DFT results

[HSE06] indium aluminum antimonide InAlSb2 (space group P-4m2, no. 115), at a pressure of 2 GPa: calculated energy band gap = 1.42 eV
[AM05] SrPtAs (space group I41md): cell volume per atom = 22.7 A^3/atom
[MACE-MPA-0 (machine-learned potential)] Mg5S4Te (space group I-4m2, no. 119), +2% biaxial strain parallel to (001): cell volume per atom = 25.6 A^3/atom
[r²SCAN+SOC] ZnTi5 intermetallic (space group P-6m2, no. 187): formation enthalpy = 0.00 eV atom⁻¹
[r2SCAN] HfZrZnIn intermetallic (space group I4/mmm, no. 139), at a pressure of 5 GPa: dilatation ΔV/V = -4.188 %
[PBEsol] Mg2GeO4 (space group Fd-3m) (remark: without LO-TO splitting): maximum zone-center phonon frequency (no LO-TO splitting) = 745 1/cm; vs experiment: highest zone-centre phonon = 777 cm⁻¹ (powder, Raman)
[PBEsol] ZnGaAlS2O2 (space group C2, no. 5): lowest zone-center optical phonon frequency (negative if imaginary) = 106.0 1/cm
[EAM (force field)] Co2Ni3Ag intermetallic (space group P4/mmm, no. 123), +1.5% biaxial strain parallel to (001), zero out-of-plane strain: lowest zone-center optical phonon frequency (negative if imaginary) = 69.78 1/cm
[BLYP] LaAuMn2 (space group R3m) (remark: not the ground state; doubtful: it includes the strain energy of another functional's geometry): formation enthalpy = -0.02 eV atom⁻¹
[HSE06+D3] HgI2Cl (space group P1, no. 1): lattice parameter a = 7.012 angstrom, unit cell dimension b = 7.317 angstrom, unit cell dimension c = 7.645 angstrom, ρ = 5.028 g/cm^3, nearest-neighbor distance averaged over all atoms = 2.491 angstrom, mean nearest-neighbor distance dNN(Cl) = 2.326 angstrom
[PET-OMAD-S (machine-learned potential)] LaNiSiN (space group P4/nmm): C44 = 1.91 GPa, Voigt-Reuss-Hill Poisson ratio ν_VRH = 0.435, speed of sound (longitudinal, polycrystalline) = 4.769 km s⁻¹, vt (polycrystal) = 1.621 km s⁻¹, ΘD (elastic) = 222.2 K
[PBEsol] ZnO (space group R3m), +3% uniaxial strain along [0001]: lowest zone-center optical phonon frequency (negative if imaginary) = 77.16 1/cm